We ran PBEsol on Zr₃Co [Cmcm] (+0.75% shear deformation between [010] and [001]) and found that its N(E) within ~0.2 eV of EF is 1.137 states/eV per atom, its strain energy is 0.143 meV/atom and its shear stress τ is 0.322 GPa.

We ran LDA on ScZrW4 [F-43m] (-2.25% biaxial strain in the (111) plane, other dimensions held) and found that its N(E) within ~0.2 eV of EF is 0.645 states/eV per atom.

When ScZn₂SbS₃O₃ [P1] is calculated with PBEsol, the compression modulus is 97 GPa.

When Zn₂SnO₄ [Imma] is calculated with r²SCAN+D3(BJ) (remark: doubtful), the relative permittivity εr (electronic contribution, averaged over directions) is 4.798 and the static refractive index n(0) averaged over directions is 2.191. Experiment gives Zn2SnO4 (Fd-3m) an electronic permittivity of 4.13 (film, optical reflectance) and a refractive index of 2.

When MnP₂ [P6/mmm] is calculated with PBEsol (remark: not the ground state), the frequency of the highest optical mode at Γ in the computed cell is 187.7 cm^-1 and the highest spin moment of any atom is 2.882 Bohr magnetons.

We ran HSE06 on InGa2AlP4 [P-42m] (+1% biaxial strain in the (001) plane) and found that its calculated band-gap energy is 2.10 eV.

We ran PBEsol on SnGeSe4 [C2] (-1% uniaxial strain along [100]) and found that its average volume per atom is 28.5 Å³ per atom.

When NiAs-type AlAs is calculated with PBEsol (remark: doubtful), the N(E) within ~0.4 eV of EF is 0.284 states/eV per atom.

We ran optB88-vdW on HfZrSn₂S₈ [Cm] and found that its hole eff. mass (directional harmonic avg.) is 0.916 m_e.

When CaCdAsH [P6₃mc] (lattice parameters set to CaCdPH values) is calculated with PBEsol+D3(BJ)-ATM, the low-frequency dielectric constant is 14.1.

We ran GW (G0W0 from PBE) on LiBaP [P6̄m2] and found that its calculated Eg (direct) is 1.149 eV.

When Cs₃K₃TeS₂Se₃ [R3] is calculated with PET-MAD-S 1.6 (machine-learned potential), the average volume per atom is 40.1 Å³ per atom.

We ran rSCAN on cubic Laves phase TiCo₂ (+3% isotropic strain within the (110) plane) and found that its N(E) within ~0.2 eV of EF is 1.423 states/eV per atom.

When NiGe [Pmmn] is calculated with PBEsol (remark: without LO-TO splitting), the maximum zone-center phonon frequency (no LO-TO splitting) is 277 cm^-1.

When NaTaOCl4 [C2] (-0.8% biaxial strain in the (100) plane) is calculated with rVV10, the average volume per atom is 22.3 Å³ per atom.

When GeZr2S3Se3 [P3m1] is calculated with HSE06, the calculated Eg (direct) is 1.439 eV and the hole eff. mass (directional harmonic avg.) is 0.327 m_e.

We ran OFR2 on MgY₂Ag [P4/mmm] and found that its N(E) within ~0.2 eV of EF is 0.973 states/eV per atom and its Fermi-surface average of vF is 2.942 10⁵ m/s.

We ran MS0 on Mg₄SSe₂Te [Pmm2] (remark: doubtful) and found that its hole eff. mass (directional harmonic avg.) is 0.708 m_e.

When antiperovskite Sr₃SnO (+2.4% (001) biaxial strain, out-of-plane dimension fixed) is calculated with HSEsol, the strain energy is 12.93 meV/atom and the mean biaxial stress (tension positive) is 2.916 GPa.

We ran r²SCAN+rVV10 on Cd₄Hg₂Se₂TeS₃ [C2] (pressure: 2 GPa) and found that its average volume per atom is 26.8 Å³ per atom.

We ran PET-OMat-S (machine-learned potential) on GeSi₂ [Imma] (pressure: 6 GPa) and found that its average volume per atom is 20.0 Å³ per atom.

When BaCaW₂O₈ [I4̄] is calculated with PBEsol, the birefringence Δn (ne − no) is 0.009.

When V₅Mo₂ [I4/mmm] (pressure: 5 GPa) is calculated with vdW-DF3-opt1, the average volume per atom is 13.3 Å³ per atom.

When KN3 [R-3m] is calculated with PET-OMat-S (machine-learned potential), the average volume per atom is 21.3 Å³ per atom. As measured, KN3 (I4/mcm) has a volume of 16.62 Å³/atom (diffraction).